tetragonal AlNi2Ti (I4/mmm) was studied in EAM (force field), where its volume per atom equals 14 A^3/atom. trigonal Al3As3BiIn (P3m1) was studied in LAK, where its volume per atom equals 28 A^3/atom. Within SCAN, tetragonal InPS4 (I-4) is found to have a volume per atom of 25 A^3/atom. Experimentally, InPS4 (I-4) has a volume of 23.87 Å³/atom (diffraction). Within LDA, cubic Ba2NbO6Rh (Fm-3m) is found to have a volume per atom of 13 A^3/atom. Within r2SCAN, rhombohedral Al2BaBi2O7 (R32) (under biaxial strain of +1.5% in the (0001) plane) is found to have a volume per atom of 18 A^3/atom. Within r2SCAN, monoclinic Ca3GeO8SiSr (C2) is found to have a volume per atom of 14 A^3/atom. Within PBEsol, VWB2 (Amm2) (at 10 GPa) is found to have a volume per atom of 9 A^3/atom. Within r2SCAN, monoclinic Al2In3LaTe6 (Cm) is found to have a volume per atom of 32 A^3/atom. cubic GaMg (Pm-3m) was studied in optB86b-vdW, where its volume per atom equals 19 A^3/atom. Experiment gives GaMg (I41/a) a volume of 19.16 Å³/atom (diffraction). triclinic Cs2Mg3S8Zr2 (P-1) was studied in r2SCAN, where its volume per atom equals 28 A^3/atom. Within SevenNet-0 (machine-learned potential), rhombohedral Cd4HgSe2Te3 (R3m) is found to have a volume per atom of 34 A^3/atom. CuAu-type GaInP2 (uniaxial strain ∥ [001]: -0.5%) was studied in PBEsol, where its volume per atom equals 23 A^3/atom. orthorhombic CaO4Zn3 (Amm2) was studied in r2SCAN, where its volume per atom equals 14 A^3/atom. Within PBEsol, Mg3Ir2Cu (Cmmm) is found to have a volume per atom of 15 A^3/atom. Within SOGGA, monoclinic In2Te (C2/m) is found to have a volume per atom of 29 A^3/atom. Within r2SCAN, monoclinic Cu2GaInSe2Te2 (C2) (under biaxial strain of -1.5% in the (001) plane) is found to have a volume per atom of 25 A^3/atom. rhombohedral BaCaF2 (R-3m) (uniaxial strain ∥ [11-20]: +0.8%) was studied in r2SCAN, where its volume per atom equals 26 A^3/atom. rhombohedral In4N4SZn (R3m) (under biaxial strain of -1% in the (0001) plane) was studied in r2SCAN+SOC, where its volume per atom equals 16 A^3/atom. monoclinic AsNb4P3 (C2) was studied in HSE12s, where its volume per atom equals 16 A^3/atom. Within r2SCAN, cubic Cr3Ge (Pm-3n) is found to have a volume per atom of 12 A^3/atom. orthorhombic Cd5SeTe4 (Imm2) was studied in Stillinger-Weber (force field), where its volume per atom equals 33 A^3/atom. orthorhombic O6P2Pd (Pmna) (uniaxial strain ∥ [100]: +3%) was studied in HSE06, where its volume per atom equals 14 A^3/atom. In experiments on unstrained O6P2Pd (Pmna), the volume is 13.41 Å³/atom (diffraction). monoclinic Br2CaCl4SbTl (C2) (uniaxial strain ∥ [001]: -3%) was studied in MACE-MPA-0 (machine-learned potential), where its volume per atom equals 36 A^3/atom. ScNiRhSi2 (I-4m2) was studied in rSCAN, where its volume per atom equals 15 A^3/atom. rhombohedral Al3CuNbTi (R3m) was studied in HSE06, where its volume per atom equals 15 A^3/atom. Within LDA, Zr3S5Te (P31m) is found to have a volume per atom of 23 A^3/atom. Within Stillinger-Weber (force field), zinc-blende ZnS (F-43m) (-2% biaxial strain in the (110) plane) is found to have a volume per atom of 19 A^3/atom. As measured, unstrained ZnS (F-43m) has a volume of 19.84 Å³/atom (diffraction). Pb2ZnO2I2 (C2/m) was studied in r2SCAN+rVV10, where its volume per atom equals 24 A^3/atom. tetragonal O6ScTaZr (P42nm) (under biaxial strain of -2.4% in the (001) plane) was studied in r2SCAN, where its volume per atom equals 12 A^3/atom. tetragonal CsNa2RbS2 (P4mm) was studied in LDA, where its volume per atom equals 27 A^3/atom. orthorhombic F2H5N (Imm2) was studied in rVV10, where its volume per atom equals 9 A^3/atom. In experiments on F2H5N (Pmna), the volume is 7.87 Å³/atom (diffraction). Within SevenNet-0 (machine-learned potential), CrB-type calcium monosilicide (uniaxial strain ∥ [100]: -2%) is found to have a volume per atom of 24 A^3/atom. When unstrained CaSi (Cmcm) is measured, the volume is 24.22 Å³/atom (diffraction).